Computed values

- TiGeO4 (space group I-4, #82), biaxially strained by -0.75% in the (001) plane: DD-RSH-CAM computed smallest valence-to-conduction band gap at the same k-point 9.433 eV
- L10 FeNi: SevenNet-0 (machine-learned potential) volume 11.3 Å³/atom [experimental value: volume = 11.49 Å³/atom (diffraction)]
- KNi2Se2 (space group I4/mmm): r2SCAN meta-GGA computed bandgap 0.00 eV [experimental value: band gap = 0 eV (a metal, no gap)]
- La-Ni-Sn compound La3Ni2Sn7 (space group Cmmm, #65): r2SCAN meta-GGA density of electronic states g(E) within roughly 0.4 eV on either side of the Fermi level 0.377 states/eV per atom
- hafnium indium nitride Hf2InN (space group R-3m, #166): PET-OMat-S (machine-learned potential) volume 17.0 Å³/atom
- Pd-Ag compound Pd5Ag (space group C2/m, #12), biaxially strained by -2% in the (001) plane: r2SCAN meta-GGA volume 14.9 Å³/atom
- Mg3LuAl2N3O3 (space group C2/m, #12): HISS volume 9.7 Å³/atom
- Sc4P2SbAsO16 (space group Immm, #71), +2.4% uniaxial deformation along [010]: r2SCAN meta-GGA length of lattice vector a 6.365 angstrom, length of lattice vector b 6.838 angstrom, lattice constant c 11.67 angstrom, ρ_calc 4.541 g/cm3, mean NN distance 1.815 angstrom, smallest first-neighbour distance of antimony 1.900 angstrom
- Ni7Cu2 (space group P-62m): DFT (PBEsol) volume 10.7 Å³/atom
- ordered Mg0.5Zn0.5O (space group R3m, #160): DFT-LDA volume 11.5 Å³/atom
- Si2H2Cl4 (space group P2_1/c, #14): DFT-LDA effective mass of electrons 1.62 mₑ
- Ta3ReS6Se2 (space group Imm2, #44), biaxially strained by -1.5% in the (010) plane: r2SCAN+D3(BJ) density of electronic states g(E) within roughly 0.4 eV on either side of the Fermi level 0.329 states/eV per atom, E_strain 7.425 meV/atom, avg. in-plane stress (+ = tension) -4.098 GPa